Volume, by material and method

Na2Pd(NO2)4 (Pna21): calculated: DFT (r2SCAN) 13.08 Å³/atom | expt.: 13.28 Å³/atom (diffraction)
cubic La2O3 (Ia-3): calculated: DFT (PBE) 18.57 Å³/atom; hybrid DFT (HSE06) 18.26 Å³/atom; rev-vdW-DF2 18.29 Å³/atom; DFT (r2SCAN) 18.42 Å³/atom; DFT (PBEsol) 17.94 Å³/atom; DFT (LDA) 17.54 Å³/atom; vdW-DF-cx 18.06 Å³/atom; MS2 18.08 Å³/atom | expt.: 18.62 Å³/atom (diffraction)
alpha-GeS: calculated: DFT (LDA) 19.02 Å³/atom; hybrid DFT (HSE06) 21.88 Å³/atom; optB86b-vdW 20.69 Å³/atom; DFT (PBE) 22.03 Å³/atom; DFT (PBEsol) 19.57 Å³/atom; PBE0 21.95 Å³/atom; r²SCAN0 22.18 Å³/atom; DFT (r2SCAN) 22.11 Å³/atom | expt.: 20.48 Å³/atom (diffraction); 20.48 Å³/atom (diffraction)
C6H6O6U (Pnnm): calculated: r²SCAN+rVV10 11.16 Å³/atom | expt.: 12.02 Å³/atom (300 K, diffraction)
Ca2(PO4)Cl (Pbcm): calculated: DFT (r2SCAN) 14.52 Å³/atom | expt.: 14.60 Å³/atom (diffraction)
C6H19N7O4 (P-1): calculated: r²SCAN+rVV10 8.83 Å³/atom | expt.: 9.58 Å³/atom (150 K, diffraction)
CsBaFe3F12 (C2/c): calculated: r²SCAN+U 15.91 Å³/atom | expt.: 15.68 Å³/atom (130 K, diffraction)
LiClO4 (Pnma): calculated: PET-OMATPES (a learned potential that was trained on r²SCAN), at its own relaxed structure and not DFT's 11.5 Å³/atom; RPBE 14.13 Å³/atom; PBE0 12.25 Å³/atom; hybrid DFT (HSE06) 12.27 Å³/atom; DFT (r2SCAN) 11.79 Å³/atom; DFT (PBE) 12.78 Å³/atom; DFT (LDA) 10.91 Å³/atom; B3LYP 12.51 Å³/atom | expt.: 11.91 Å³/atom (173 K, diffraction); 12.05 Å³/atom (diffraction)
KInS2 (C2/c): calculated: DFT (PBE) 29.32 Å³/atom; PBE0 28.62 Å³/atom; DFT (r2SCAN) 28.4 Å³/atom; vdW-DF3-opt2 27.81 Å³/atom; LAK 28.64 Å³/atom; hybrid DFT (HSE06) 28.7 Å³/atom; DFT (LDA) 26.27 Å³/atom; DFT (PBEsol) 27.74 Å³/atom | expt.: 27.91 Å³/atom (diffraction)
C20H20S2 (P-1): calculated: r²SCAN+D3(BJ) 9.401 Å³/atom; rVV10 9.341 Å³/atom; PET-MAD-S 1.6+D3(BJ) (machine-learned potential) 9.468 Å³/atom; HSE06+D3(BJ) 9.506 Å³/atom; r²SCAN+rVV10 9.35 Å³/atom; HSE06+D3 9.632 Å³/atom | expt.: 10.03 Å³/atom (300 K, diffraction)
EuAsO4 (I41/amd): calculated: DFT (r2SCAN) 13.76 Å³/atom; r²SCAN+rVV10 13.61 Å³/atom; DFT (PBE) 14.32 Å³/atom; HSE06+D3 13.43 Å³/atom | expt.: 13.62 Å³/atom (295 K, diffraction)
(H5O2)(BF4) (P21/c): calculated: r²SCAN+rVV10 8.72 Å³/atom | expt.: 9.41 Å³/atom (diffraction)
C5H8IN3 (P21/c): calculated: r²SCAN+rVV10 11.06 Å³/atom | expt.: 11.41 Å³/atom (100 K, diffraction)
ScAuSi (P-6m2): calculated: PET-OMat-S (machine-learned potential) 17.92 Å³/atom; PET-MAD-S 1.6 (machine-learned potential) 17.72 Å³/atom; PET-OMAD-S (machine-learned potential) 17.22 Å³/atom; AM05 17.17 Å³/atom; DFT (r2SCAN) 17.67 Å³/atom; DFT (PBEsol) 17.25 Å³/atom; DFT (PBE) 17.91 Å³/atom; DFT (LDA) 16.93 Å³/atom | expt.: 17.42 Å³/atom (diffraction)
Gd6FeBi2 (P-62m): calculated: DFT (r2SCAN) 29.08 Å³/atom; r²SCAN+rVV10 28.56 Å³/atom | expt.: 28.43 Å³/atom (170 K, diffraction); 28.26 Å³/atom (135 K, diffraction); 28.42 Å³/atom (230 K, diffraction); 28.51 Å³/atom (210 K, diffraction)
loellingite FeAs2: calculated: MACE-MPA-0+D3(BJ) (machine-learned potential) 14.37 Å³/atom; DFT (PBE) 15.35 Å³/atom; DFT (r2SCAN) 15 Å³/atom; BEEF-vdW 15.48 Å³/atom; vdW-DF-cx+U 14.93 Å³/atom; DFT (LDA) 14.39 Å³/atom; hybrid DFT (HSE06) 14.72 Å³/atom; DFT (PBEsol) 14.7 Å³/atom | expt.: 15.23 Å³/atom (diffraction); 15.24 Å³/atom (diffraction)